Calculated properties

LDA predicts that Sn2Ge3C (Imm2, #44) has a computed VBM–CBM gap of 0.00 eV.

Experiment gives unstrained ZnSe (F-43m) a thermal conductivity of 18 W/(m K) (300 K, CVD material). PET-MAD-S 1.6 (machine-learned potential) gives zinc-blende ZnSe (F-43m) (+1% biaxial strain in the (110) plane) an average lattice thermal conductivity at 300 K of 20.70 W/m·K and an average κL at 300 K (isotopically pure) of 22.16 W/m·K.

HSE06 gives Pb3SnSTe3 (R3m, #160) (-2% axial strain in the [0001] direction) a computed VBM–CBM gap of 0.75 eV.

PBEsol predicts that Ca2Sc2O5 (C2/m, #12) has a volume per atom of 12.7 Å³ per atom.

PBEsol gives Li2ZnBr4 (I-4) a bulk modulus B0 of 14 GPa.

evGW0@r2SCAN predicts that In3GaAlN5 (R3m, #160) (under biaxial strain of -1.5% in the (10-10) plane) has a computed lowest direct bandgap of 1.021 eV.

Measurements on AgCNS (C2/c) at ambient pressure find a highest zone-centre phonon of 2150 cm⁻¹ (powder, Raman). PBEsol gives AgCNS (C2/c) (at 4 GPa) (remark: without LO-TO splitting) a maximum zone-center phonon frequency (no LO-TO splitting) of 2156 cm-1.

PBEsol predicts that Ga3Al2P2N3 (R3m, #160) has a wavenumber of the lowest-lying optical phonon at the Brillouin zone centre (negative if imaginary) of 61.47 cm-1.

PBEsol gives YTi3 (P63/mmc) a volume per atom of 19.9 Å³ per atom.

MACE-MPA-0 (machine-learned potential) predicts that Ca2ZnO3 (Immm, #71) has a volume per atom of 12.8 Å³ per atom.

PET-OMAD-S+D3(BJ) (machine-learned potential) predicts that Li2SiS3 (Cmc21, #36) (external pressure of 8 GPa) has a volume per atom of 16.0 Å³ per atom.

r²SCAN gives BeHg2O3 (Imm2, #44) a formation energy from the elements of -1.04 eV/atom.

r²SCAN predicts that ZrNiCuAl (P-3m1, #164) has a theoretical density of 6.707 g cm⁻³, a ⟨dNN⟩ of 2.513 Å, a lattice parameter along the a axis of 4.141 Å, a length of lattice vector c of 8.018 Å and a mean Cu-site bond distance (CN = 11) of 2.678 Å.

PBEsol predicts that CoRh2Zn (P4/mmm, #123) has a formation energy from the elements of -0.06 eV/atom.

PBEsol predicts that HfPdZnSi2 (I-4m2) has a volume per atom of 15.1 Å³ per atom.

HSE06 predicts that Hf5TiS6 (P-62m, #189) (under biaxial strain of -1% in the (0001) plane) has a computed VBM–CBM gap of 0.00 eV.

In experiments on AuSn2 (ε, orthorhombic, Pbca), the density is 10.07 g/cm³. PBEsol gives AuSn2 (R-3m, #166) a lattice parameter along the a axis of 4.890 Å, a length of lattice vector c of 10.73 Å, a theoretical density of 9.740 g cm⁻³ and a ⟨dNN⟩ of 2.802 Å.

PET-OMat-S (machine-learned potential) gives Sn4PbGeS2Te4 (Cm, #8) (remark: without LO-TO splitting) a maximum zone-center phonon frequency (no LO-TO splitting) of 226 cm-1.

r2SCAN-L predicts that Ba4BiAsO8 (Cmmm, #65) (+0.75% axial strain in the [100] direction) has a volume per atom of 16.8 Å³ per atom.

EAM (force field) predicts that NiAu4Cu (P4/mmm) (remark: without LO-TO splitting) has a maximum zone-center phonon frequency (no LO-TO splitting) of 193 cm-1.

LDA predicts that PtIn2 (Fm-3m) (-2.4% biaxial strain in the (111) plane) has a D(E) averaged from about 0.2 eV below to about 0.2 eV above EF of 0.366 states/eV per atom, a Fermi velocity averaged over the Fermi surface of 11.54 10⁵ m/s, an elastic strain energy of 11.14 meV per atom and a mean in-plane normal stress in the tension-positive convention of -3.599 GPa.

MACE-MPA-0 (machine-learned potential) gives Sb3O4I (P4/mmm, #123) a bulk modulus B0 of 77 GPa.

vdW-DF-cx predicts that Hf3Se5Te (P3m1) has a D(E) averaged from about 0.2 eV below to about 0.2 eV above EF of 0.168 states/eV per atom.

rev-vdW-DF2 predicts that Sc2Se3 (scandium(III) selenide) (P-3m1, #164) has an electron band mass of 0.59 m_0.